When Hf2CrIn intermetallic (Cmmm, #65) is calculated with DFT-PBEsol, the electronic DOS in a window of about ±0.4 eV centered on the Fermi energy is 0.719 states/eV per atom.

When CrWPt8Pd2 (Fmmm) is calculated with DFT (r2SCAN), the electronic DOS in a window of about ±0.4 eV centered on the Fermi energy is 1.025 states/eV per atom, the spin polarization around the Fermi energy is 13.79 %, the highest phonon frequency at q = 0 for the cell used in the calculation is 216.9 cm-1, the max. atomic spin moment ms is 2.903 μB and the formation energy referenced to the Pmmm phases of WPt4Pd and CrPt4Pd is 0.225 meV atom⁻¹.

When YLu5Al2O2 (I4/mmm) is calculated with DFT (r2SCAN), the electronic DOS in a window of about ±0.4 eV centered on the Fermi energy is 0.589 states/eV per atom, the highest phonon frequency at q = 0 for the cell used in the calculation is 434.4 cm-1 and the formation energy referenced to the Pm-3m phases of Y3AlO and Lu3AlO is -0.333 meV atom⁻¹.

We ran vdW-DF-cx on NbTa5C6 (P-3m1) and found that its electronic DOS in a window of about ±0.4 eV centered on the Fermi energy is 0.329 states/eV per atom.

When TaNb2Mo2Rh intermetallic (I4mm, #107) (under 8 GPa pressure) is calculated with optB88-vdW, the electronic DOS in a window of about ±0.4 eV centered on the Fermi energy is 0.687 states/eV per atom.

We ran r²SCAN+rVV10 on C1 Sc3 Si1 (Pm-3m, #221) and found that its electronic DOS in a window of about ±0.4 eV centered on the Fermi energy is 0.420 states/eV per atom.

We ran WC on NbCuAg intermetallic (P63/mmc, #194) and found that its electronic DOS in a window of about ±0.4 eV centered on the Fermi energy is 0.382 states/eV per atom.

We ran DFT (LDA) on AgNiO2 (C2/m) and found that its electronic DOS in a window of about ±0.4 eV centered on the Fermi energy is 0.637 states/eV per atom.

When Nb1 S1 Te1 (P2/m, #10) is calculated with HSE06+D3(BJ), the electronic DOS in a window of about ±0.4 eV centered on the Fermi energy is 0.419 states/eV per atom, the highest phonon frequency at q = 0 for the cell used in the calculation is 378.5 cm-1 and the formation energy referenced to the P-3m1 phases of NbTe2 and NbS2 is -8.936 meV atom⁻¹.

When Ta2NiAl3 (P63/mmc) (at 10 GPa) is calculated with SOGGA, the electronic DOS in a window of about ±0.4 eV centered on the Fermi energy is 0.417 states/eV per atom.

We ran SOGGA on tin germanide (SnGe2) (C2/m, #12) and found that its electronic DOS in a window of about ±0.4 eV centered on the Fermi energy is 0.114 states/eV per atom.

When ordered Pd4Sn0.5Ge0.5 (C2/m, #12) is calculated with HISS, the electronic DOS in a window of about ±0.4 eV centered on the Fermi energy is 0.272 states/eV per atom and the formation energy referenced to the Cmmm phases of Pd4Sn and Pd4Ge is 12.19 meV atom⁻¹.

When Y3Zn2CdIn6 (C2/m) (+2% uniaxial strain along [010], other dimensions held) is calculated with r²SCAN+D3(BJ)-ATM, the electronic DOS in a window of about ±0.4 eV centered on the Fermi energy is 0.337 states/eV per atom, the E(ε) − E(0) is 3.424 meV atom⁻¹ and the uniaxial stress (tension positive) is 2.378 GPa.

We ran DFT-PBEsol on Ba1 Nb1 O8 P2 (C2/m, #12) (remark: doubtful: a missing or small moment may come from starting with too little spin, or none) and found that its electronic DOS in a window of about ±0.4 eV centered on the Fermi energy is 0.513 states/eV per atom.

We ran DFT (r2SCAN) on MgZnHf4In6 intermetallic (C2/m, #12) and found that its electronic DOS in a window of about ±0.4 eV centered on the Fermi energy is 0.359 states/eV per atom, its highest phonon frequency at q = 0 for the cell used in the calculation is 261.5 cm-1 and its formation energy referenced to the Cmmm phases of MgHf2In3 and ZnHf2In3 is 4.400 meV atom⁻¹.

When MgHfNiPd intermetallic (Cmm2, #35) is calculated with SOGGA, the electronic DOS in a window of about ±0.4 eV centered on the Fermi energy is 0.592 states/eV per atom and the formation energy referenced to the P4/mmm phases of MgHfPd2 and MgHfNi2 is 11.55 meV atom⁻¹.

When As3 Au6 Se1 Te2 (Cm, #8) is calculated with DFT-PBEsol, the electronic DOS in a window of about ±0.4 eV centered on the Fermi energy is 0.436 states/eV per atom.

When ordered Sn0.875Ge0.125 (I-42m, #121) is calculated with DFT-PBEsol, the electronic DOS in a window of about ±0.4 eV centered on the Fermi energy is 0.493 states/eV per atom, the highest phonon frequency at q = 0 for the cell used in the calculation is 156.9 cm-1 and the mixing energy relative to Sn and Ge in the I41/amd structure is 11.76 meV atom⁻¹.

When Ba4SbP (Cmcm) is calculated with rev-vdW-DF2 (remark: doubtful), the electronic DOS in a window of about ±0.4 eV centered on the Fermi energy is 0.524 states/eV per atom.

When ordered ZrSi0.5Ge0.5 (Pmn21, #31) is calculated with DFT-PBEsol, the electronic DOS in a window of about ±0.4 eV centered on the Fermi energy is 0.303 states/eV per atom, the highest phonon frequency at q = 0 for the cell used in the calculation is 353.0 cm-1 and the formation energy referenced to the Pnma phases of ZrSi and ZrGe is 8.527 meV atom⁻¹.

When PdAu2Ga (Fmmm) is calculated with DFT-PBEsol, the electronic DOS in a window of about ±0.4 eV centered on the Fermi energy is 0.327 states/eV per atom, the G_Hill is 28.88 GPa, the Young's modulus E in the Hill approximation is 81.69 GPa, the Poisson's ratio from the Hill-averaged bulk and shear moduli is 0.414, the longitudinal sound speed in the polycrystalline material is 3.640 km/s and the vt (polycrystal) is 1.392 km/s.

When Ge1 Mo1 Si3 V1 (Cm, #8) is calculated with DFT (r2SCAN), the electronic DOS in a window of about ±0.4 eV centered on the Fermi energy is 0.325 states/eV per atom, the highest phonon frequency at q = 0 for the cell used in the calculation is 404.2 cm-1 and the formation energy referenced to the C2/m phases of VMoSi4 and VMoGe4 is 20.14 meV atom⁻¹.

When Hg2 Pb4 S3 Se2 Te1 (C2, #5) (same cell size and shape as Cd4Hg2Se2TeS3) is calculated with DFT (r2SCAN), the electronic DOS in a window of about ±0.4 eV centered on the Fermi energy is 0.229 states/eV per atom.

We ran DFT (LDA) on C1 Ge4 Si3 (Pm, #6) and found that its electronic DOS in a window of about ±0.4 eV centered on the Fermi energy is 0.171 states/eV per atom.

We ran HISS on Nb3Mo2Co (P4/mmm) and found that its electronic DOS in a window of about ±0.4 eV centered on the Fermi energy is 0.520 states/eV per atom.

When zirconium titanium nitride (ZrTi2N3) (P4/mmm, #123) is calculated with DFT-PBEsol, the electronic DOS in a window of about ±0.4 eV centered on the Fermi energy is 0.400 states/eV per atom, the G_Hill is 180.8 GPa, the Young's modulus E in the Hill approximation is 445.6 GPa, the C11 is 515.4 GPa, the C12 is 205.3 GPa and the C13 is 115.2 GPa.

When molybdenum monocarbide (P21/m, #11) is calculated with DFT-PBEsol, the electronic DOS in a window of about ±0.4 eV centered on the Fermi energy is 0.477 states/eV per atom and the highest phonon frequency at q = 0 for the cell used in the calculation is 638.2 cm-1.

We ran rVV10 on CuO (P3221) and found that its electronic DOS in a window of about ±0.4 eV centered on the Fermi energy is 0.731 states/eV per atom and its highest phonon frequency at q = 0 for the cell used in the calculation is 440.2 cm-1.

When Hf4AlPb (I422) is calculated with DFT-PBEsol, the electronic DOS in a window of about ±0.4 eV centered on the Fermi energy is 0.709 states/eV per atom and the highest phonon frequency at q = 0 for the cell used in the calculation is 372.9 cm-1.

We ran TM on Zr8FeNiCo2 (P422) and found that its electronic DOS in a window of about ±0.4 eV centered on the Fermi energy is 1.201 states/eV per atom.

We ran hybrid DFT (HSE06) on zirconium titanium molybdenum nitride (ZrTi4MoN6) (P3m1, #156) and found that its electronic DOS in a window of about ±0.4 eV centered on the Fermi energy is 0.367 states/eV per atom.

When Mn3N2 (I4/mmm) is measured, the ordered moment is 3.4 μB (for Mn, 11 K, neutron powder diffraction). When eta-manganese(II) nitride is calculated with PBEsol+SOC, the electronic DOS in a window of about ±0.4 eV centered on the Fermi energy is 0.516 states/eV per atom, the max. atomic spin moment ms is 3.165 μB and the largest absolute orbital contribution to an atom's magnetic moment is 0.014 μB.